Mg3Fe9O15N [R3m] was studied in HSE, where its theoretical Eg equals 1.90 eV.
CaRu2O6 [Pnma] (couplings: orders-hse06, transition: Néel, kelvin: 300) was studied in UppASD on a fit to orders in HSE06, where its f_max of the magnon dispersion at room temperature equals 21.9 THz, its spectral width of the highest-frequency magnon peak at room temperature equals 2.1 THz and its Néel temperature used in the spin-dynamics simulation equals 509 K.
Within r2SCAN+rVV10, RuVO5 [P4/n] is found to have a largest atomic magnetic moment of 1.15 μ_B, a magnetisation μ0M of 0.00 T and a magnetic energy difference ΔE = E_other − EFM (lowest-energy other order) of -198 meV per magnetic atom.
Within r2SCAN+U, CuZn2MnInO5 [R3m] is found to have a shear modulus of 36 GPa and an E of 99 GPa.
Within r²SCAN, Rh32Be15Si17 [Im-3m] is found to have a shear modulus of 105 GPa and an E of 276 GPa.
Within r²SCAN, NbV3S8 [Cm] is found to have a V/N of 19.4 Å3/atom.
Within r2SCAN+rVV10, LaRuF7 [Pna2_1] is found to have a V/N of 13.5 Å3/atom.
Within r²SCAN, Sr3CoNbN4 [C2/c] (remark: the magnetic order is undecided) is found to have a largest atomic magnetic moment of 1.59 μ_B, a magnetisation μ0M of 0.14 T, a magnitude of the spin polarisation P at the Fermi energy of 100 % and a magnetic energy difference ΔE = E_other − EFM (lowest-energy other order) of 0.0 meV per magnetic atom.
Within r²SCAN, Zr7B8N3 [P-3m1] is found to have a shear modulus of 207.4 GPa and an E of 487 GPa.
Within r²SCAN, CaMn5Al7 [Imm2] is found to have a V/N of 15.9 Å3/atom.
Within r2SCAN+U, Mo3O8 [P2/c] is found to have a largest atomic magnetic moment of 1.59 μ_B, a magnetisation μ0M of 0.00 T and a magnetic energy difference ΔE = E_other − EFM (lowest-energy other order) of -23 meV per magnetic atom.
The (10-14) surface of La2MnAlSi2 [P-3m1] was studied in r²SCAN, where its surface energy γ equals 1.02 J m⁻².
The (0001) surface of Al6TeO12 [R-3] was studied in r²SCAN, where its surface energy γ equals 1.54 J m⁻².
FeThN2 [P4/mmm] was studied in r²SCAN, where its formation energy equals -1.16 eV per atom.
NiAl2ZrN4 [Pmn2_1] was studied in r²SCAN, where its formation energy equals -1.13 eV per atom.
Within r²SCAN, Ga2Si [P2/c] is found to have a V/N of 19.7 Å3/atom.
Ru3Ir [R-3m] was studied in r²SCAN, where its bulk modulus K equals 350 GPa.
SrRuO(O2)2 [P4/mcc] was studied in r2SCAN+U, where its formation energy equals -1.43 eV per atom.
Within r2SCAN+rVV10, Hf3O5(O2) [Immm] is found to have a calculated density of 9.90 g/cm³, a signed distance to the hull of all other phases (positive above) of 337 meV per atom and an E_coh per atom of 7.15 eV per atom.
B2 PdBe was studied in r²SCAN, where its V/N equals 11.1 Å3/atom. Measurements on it find a volume of 11.13 Å³/atom (diffraction).
TlFeO(CO3) [P-1] was studied in r2SCAN+U, where its largest atomic magnetic moment equals 4.00 μ_B, its magnetisation μ0M equals 0.00 T and its magnetic energy difference ΔE = E_other − EFM (lowest-energy other order) equals -132 meV per magnetic atom.
VSb2Se6 [P-31m] was studied in r2SCAN+rVV10, where its net magnetization equals 0.00 μB per atom.
Within r2SCAN+rVV10, Co2TeO6 [P-31m] is found to have a bulk modulus K of 82 GPa.
Within r2SCAN+U+rVV10, FeAsO3 [R-3] is found to have a shear modulus of 29 GPa and an E of 73 GPa.